With DFT-HSE06, we obtain for the (110) surface of 3C-SiC (F-43m) (4.6 Å film, hydrogen-capped) a computed band gap of 3.75 eV. As measured, bulk SiC (F-43m) has a band gap of 2.3 eV. Calculations on the (11-20) surface of beta-NaS (P63/mmc) (11.2 Å film) with HSE06@PBE yield a computed band gap of 2.29 eV. Calculations on the orthorhombic ScNbO4(100) surface (Pmn21, orthorhombic) (8.5 Å film) with DFT-PBE yield a computed band gap of 2.56 eV. Measurements on bulk ScNbO4 (monoclinic wolframite-type, P2/c) find a band gap of 4.8 eV (powder, UV-vis diffuse reflectance). With DFT-PBE, we obtain for hexagonal WRuSi (P-62m, hexagonal) a computed band gap of 0.00 eV. Calculations on the A-type Lu2O3(0001) surface (5.7 Å film) with DFT-PBEsol yield a computed band gap of 3.27 eV. As measured, bulk Lu2O3 (Ia-3) has a band gap of 5.5 eV. With r²SCAN+rVV10, we obtain for the (11-20) surface of InAlP2 (R3m) (4.0 Å film) a computed band gap of 2.38 eV. In the lab, Al0.5In0.5P (alloy, F-43m) shows a smallest direct gap of 2.69 eV (film, 5 K). Calculations on the tetragonal HfCoNiSi2(100) surface (I-4m2, tetragonal) (7.4 Å film) with AM05 yield a computed band gap of 0.00 eV. With HSE06@PBE, we obtain for an atomically thin sheet of monoclinic ordered Sb2Se1.5Te1.5 (Pm, monoclinic) (2 layers) a computed band gap of 0.56 eV. In the lab, bulk Sb2Se1.5Te1.5 (alloy) shows an optical gap of 0.09 eV (optical properties). Calculations on Ca4Se3SO12 (Pm) with HSE06@PBE yield a computed band gap of 5.33 eV. Calculations on the (100) surface of In2AlAs2Sb (Imm2) (6.5 Å film) with DFT-PBE yield a computed band gap of 0.33 eV. Calculations on the trigonal CoCu(10-10) surface (P-3m1, trigonal) (4.3 Å film) with DFT-PBEsol yield a computed band gap of 0.00 eV. With HSE06+D3(BJ), we obtain for monoclinic Si2GeO6 (C2, monoclinic) a computed band gap of 6.71 eV. With rev-vdW-DF2, we obtain for orthorhombic ordered SnS0.5Se0.5 (Pmc21, orthorhombic) a computed band gap of 0.62 eV. Calculations on a (111)-oriented slab of AlCu3 (about 8 Å thick) with optB88-vdW yield a computed band gap of 0.00 eV. Calculations on the (010) surface of Hg2ZnTe3 (Imm2) (6.9 Å film) with rSCAN yield a computed band gap of 1.27 eV. With LAK, we obtain for the rhombohedral Mg2AsCl(11-20) surface (R3m, rhombohedral) (8.7 Å film) a computed band gap of 1.38 eV. Calculations on In2GaAs3 (I-4m2) with HSE03 yield a computed band gap of 0.46 eV. With DFT-PBEsol, we obtain for monoclinic ordered Ag5PS4I1.5Cl0.5 (Cm, monoclinic) a computed band gap of 0.97 eV. Calculations on the ferroelectric orthorhombic ZrO2(100) surface (7.9 Å film) with RPBE (remark: doubtful: the cells may differ in a second way, such as a distortion that only some of them made, so their differences needn't come from the stated change) yield a computed band gap of 3.72 eV. As measured, bulk ZrO2 (phase not stated) has a band gap of 5.8 eV (indirect). With PBE+D3(BJ), we obtain for the rhombohedral Li4CdP2(11-20) surface (R-3m, rhombohedral) (8.7 Å film) a computed band gap of 1.04 eV. Calculations on alpha-cristobalite GeO2 (P41212) with HSE06+D3(BJ) yield a computed band gap of 5.45 eV. When GeO2 (rutile, P42/mnm) is measured, the band gap is 4.68 eV (10 K, optical absorption). Calculations on a (10-10) film of AlAs (about 14 Å thick) with DFT-HSE06 yield a computed band gap of 2.15 eV. With DFT (LDA), we obtain for the trigonal SrZn2N2(11-20) surface (P-3m1, trigonal) (3.6 Å film) a computed band gap of 0.46 eV. As measured, bulk SrZn2N2 (P-3m1) has a band gap of 1.6 eV (powder). With PBE0@PBE, we obtain for the rhombohedral NaNbO3(11-20) surface (R3c, rhombohedral) (5.5 Å film) a computed band gap of 5.90 eV. In experiments on bulk NaNbO3 (Pbcm), the band gap is 3.28 eV (approximate). With DFT-HSE06, we obtain for the rhombohedral MgScGaO4(11-20) surface (R3m, rhombohedral) (4.9 Å film) a computed band gap of 4.46 eV. Calculations on an atomically thin sheet of monoclinic HfZrNbTe6 (Cm, monoclinic) (2 layers) with DFT-PBE yield a computed band gap of 0.00 eV. Calculations on the tetragonal ordered Sn0.5Si0.5O2(100) surface (P-421m, tetragonal) (4.5 Å film) with DFT-PBE yield a computed band gap of 2.52 eV. Calculations on the trigonal ordered Al0.5Ga0.5N(11-20) surface (P3m1, trigonal) (6.3 Å film) with PBE0@PBE yield a computed band gap of 4.26 eV. Calculations on the monoclinic BaSeS(010) surface (Cc, monoclinic) (4.9 Å film) with HSE06@PBE yield a computed band gap of 2.69 eV. Calculations on the (001) surface of SnS2 (Fd-3m) (10.4 Å film) with HSE06@PBE yield a computed band gap of 1.79 eV. As measured, bulk SnS2 (P-3m1) has an optical gap of 2.29 eV (300 K, piezoreflectance). With HSE06+D3(BJ), we obtain for hexagonal ordered Si0.5Ge0.5O2 (P63mc, hexagonal) a computed band gap of 5.96 eV. With DFT (LDA), we obtain for the TiN(001) surface (12.6 Å film) a computed band gap of 0.00 eV. Experimentally, bulk TiN (rock-salt (B1), Fm-3m) has a band gap of 0 eV (a metal, no gap).